DFT results

InGaAl2Sb4 (C2/m) was studied in MACE-MPA-0 (machine-learned potential), where its V/N equals 25 Å3/atom.
monoclinic Mn3MgSeSTe2 (Pm) was studied in r²SCAN (remark: not the ground state), where its harmonic average of the effective mass of holes over crystal directions equals 0.319 m0 and its maximum local spin moment equals 4.508 μB.
tetragonal BiTl4Sb3 (I4/mmm) (in the unit cell of In4BiSb3) was studied in HSE06+D3(BJ), where its lowest zone-center optical phonon frequency (negative if imaginary) equals -75.94 cm⁻¹.
kesterite Cu2ZnGeS4 (I-4) (+1.5% biaxial strain in the (110) plane) was studied in rev-vdW-DF2, where its calculated band-gap energy equals 0.2 eV. Experimentally, unstrained Cu2ZnGeS4 (I-4) has a band gap of 2.07 eV (300 K, optical transmission).